DFT results

Compound; Symmetry; System; lab value; Theory; Remark; Computed E_gap [eV]
ZnPo; F-43m; -; -; hybrid DFT (HSE06); -; 0.54
K3SbTe3; #198; -; -; hybrid DFT (HSE06); -; 2.40
Hf2TiCo2Si3; Cmcm; -; -; DFT (r2SCAN); -; 0.00
Pr2Ti3O8Br2; Pbcn; -; -; hybrid DFT (HSE06); 4f levels left out; 4.06
Co2SbO6; P-31m; -; -; hybrid DFT (HSE06); -; 0.00
(H3O)4PtHfF12; #2; -; -; r²SCAN+rVV10; -; 3.29
hexagonal perovskite Ba5Nb4O15; -; -; band gap 3.59 eV (powder, UV-vis diffuse reflectance); hybrid DFT (HSE06); -; 4.25
Sc2TeO6; #150; -; -; an optimally tuned hybrid with spin-orbit coupling; -; 5.78
CaPbO3; Pnma; -; -; hybrid DFT (HSE06); -; 1.77
Hg7Cd8RuSe8S8; #1; -; -; hybrid DFT (HSE06); -; 0.28
KAlTe2; #140; -; -; HSE06+D3; -; 2.42
Cd5Te4Se; P3m1; -; Cd5Te4Se (alloy, F-43m): band gap 1.43 eV (photoluminescence); HSE06+D3; -; 1.23
GaAlAsP; #160; -; -; hybrid DFT (HSE06); -; 1.93
wurtzite ZnS; #186; start: r²SCAN; band gap 3.91 eV (2H, 2 K, gap at Gamma); GW (G0W0@r²SCAN); -; 3.77
RbK2ScV2O8; P-3m1; -; -; hybrid DFT (HSE06); -; 4.71
B8 BaO; -; -; BaO (rocksalt, Fm-3m): band gap 4.0 eV; hybrid DFT (HSE06); -; 3.80
Hf5ZrC5; Cm; -; -; DFT (r2SCAN); -; 0.00
InSnCl3; #148; -; -; G0W0 with spin-orbit coupling; -; 4.41
HgMoO4; #15; -; -; an optimally tuned hybrid with spin-orbit coupling; -; 3.85
half-Heusler TaRuSb; -; -; -; an optimally tuned hybrid with spin-orbit coupling; -; 0.89
YSc3O6; #206; -; -; hybrid DFT (HSE06); -; 5.43
CaAl2O4; #4; -; -; hybrid DFT (HSE06); -; 6.01
WSe7F48; R-3; -; -; HSE06+D3; -; 7.36
Tl3SiTe3; #2; -; -; hybrid DFT (HSE06); -; 1.44